{"formula": "chalcopyrite cadmium silicon diarsenide", "case": "with r2SCAN cell and atomic positions", "xc": "HISS", "computed Eg^dir [eV]": 1.82, "observed": "band gap = 1.52 eV"}
{"formula": "mercury thiochromite", "sg": "Fd-3m", "xc": "BLYP", "remark": "without LO-TO splitting", "highest Γ-point phonon frequency [cm⁻¹]": 342}
{"formula": "rock-salt NaF", "sg": "Fm-3m", "xc": "PET-OMAD, harmonic, on a structure that the potential relaxed and DFT didn't", "remark": "without LO-TO splitting", "highest Γ-point phonon frequency [cm⁻¹]": 237, "observed": "highest zone-centre phonon = 250.5 cm⁻¹"}
{"formula": "δ-tungsten monocarbide", "xc": "r2SCAN+D4", "modulus of elasticity in shear (isotropic) [GPa]": 301, "E_iso [GPa]": 725, "polycrystalline Poisson's ratio ν": 0.205, "elastic stiffness constant C11 [GPa]": 747, "elastic stiffness constant C12 [GPa]": 246, "elastic stiffness constant C13 [GPa]": 177, "observed": "shear modulus = 265 GPa, Young's modulus = 720 GPa (298 K), Poisson's ratio = 0.22 (298 K), C11 = 720 GPa (single crystal, ultrasonic pulse-echo), C12 = 254 GPa (single crystal, ultrasonic pulse-echo), C13 = 267 GPa (single crystal)"}
{"formula": "Cs2Sb", "sg": "Pnma", "xc": "r2SCANh", "computed band gap Eg [eV]": 0.92}
{"formula": "trinickel phosphide", "sg": "I-4", "xc": "RPBE", "average volume per atom [Å^3/atom]": 11.2, "observed": "volume = 10.98 Å³/atom (diffraction)"}
{"formula": "zinc-blende GaP", "sg": "F-43m", "xc": "BLYP", "average volume per atom [Å^3/atom]": 21.9, "observed": "volume = 20.24 Å³/atom (diffraction)"}
{"formula": "rock salt strontium monotelluride", "sg": "Fm-3m", "xc": "r2SCANh", "E_f [eV/atom]": -2.09}
{"formula": "zinc blende gallium monoarsenide", "xc": "RPBE", "elastic stiffness constant C33 [GPa]": 92.5, "elastic stiffness constant C44 [GPa]": 48.8, "elastic stiffness constant C66 [GPa]": 48.8, "observed": "C44 = 59.4 GPa (zinc blende, 300 K)"}
{"formula": "InCl3", "sg": "C2/m", "xc": "DFT-LDA", "E_f [eV/atom]": -1.31, "observed": "formation enthalpy = -128.5 kcal/mol (298 K)"}
{"formula": "olivine dicobalt silicate", "xc": "r2SCANh", "computed Eg^dir [eV]": 3.08}
{"formula": "1T-titanium(IV) selenide", "sg": "P-3m1", "xc": "RPBE", "remark": "it relaxed far from the starting structure", "unit-cell parameter a [angstrom]": 3.587, "c-axis length [angstrom]": 8.261, "observed": "a = 3.54 Å"}
{"formula": "antifluorite dimagnesium plumbide", "xc": "LAK", "unit-cell parameter a [angstrom]": 6.935, "observed": "a = 6.836 Å (300 K)"}
{"formula": "chalcopyrite zinc germanium diarsenide", "sg": "I-42d", "xc": "vdW-DF2", "bulk modulus K [GPa]": 46}
{"formula": "yttrium hypocarbide electride", "xc": "BEEF-vdW, with its ensemble's spread", "E_f [eV/atom]": -0.31}
{"formula": "wurtzite CdSe", "sg": "P63mc", "xc": "optB88-vdW", "remark": "without LO-TO splitting", "highest Γ-point phonon frequency [cm⁻¹]": 178}
{"formula": "wolframite nickel tungsten oxide", "xc": "RPBE", "remark": "the highest polar mode's", "frequency of the q = 0 transverse optical mode [cm⁻¹]": 791}
{"formula": "face-centered cubic iridium", "xc": "SCAN", "total magnetic moment per atom [μ_B/atom]": 0.00}
{"formula": "zinc-blende InP", "sg": "F-43m", "xc": "optB88-vdW", "E_f [eV/atom]": -0.23, "observed": "formation enthalpy = -75 kJ/mol (298 K, thermochemical tables)"}
{"formula": "wurtzite beryllium monoxide", "sg": "P63mc", "xc": "PBE+D3", "elastic stiffness constant C33 [GPa]": 482, "elastic stiffness constant C44 [GPa]": 141, "elastic stiffness constant C66 [GPa]": 160, "observed": "C33 = 491.6 GPa (single crystal, 300 K), C44 = 145 GPa (from X-ray data), C66 = 152 GPa (single crystal)"}
{"formula": "thallium tetrathiophosphate", "sg": "Pnma", "case": "at the r2SCAN+rVV10 geometry", "xc": "HSE06 hybrid DFT", "computed band gap Eg [eV]": 2.64, "observed": "band gap = 2.2 eV (from P K emission and absorption edges, error 0.3 eV, X-ray emission and absorption)"}
{"formula": "rock salt nickel monoxide", "case": "r2SCAN+U relaxed structure", "xc": "r2SCAN+U with independent particles and G0W0's gap, at 589 nm", "refractive index n": 2.40, "birefringence": 0.000467, "observed": "refractive index = 2.37 (293 K), size of the birefringence = 0.003 (at 590 nm, thin layer, single antiferromagnetic domain below Néel temperature, optic axis [111], approximate)"}
{"formula": "lead(II) metasilicate", "sg": "P2/c", "xc": "HSE06 hybrid DFT", "E_f [eV/atom]": -2.24, "observed": "formation enthalpy = -2.3749 eV/atom (alamosite)"}
{"formula": "Ga3Sc5", "sg": "P63/mcm", "xc": "revPBE", "average volume per atom [Å^3/atom]": 21.7}